DFT results

At the PET-OMAD-S (machine-learned potential) level, the V-Au compound VAu2 (C2/m) shows a volume per atom of 15.5 Å³ per atom. In experiments on VAu2 (Cmcm), the volume is 15.93 Å³/atom (diffraction).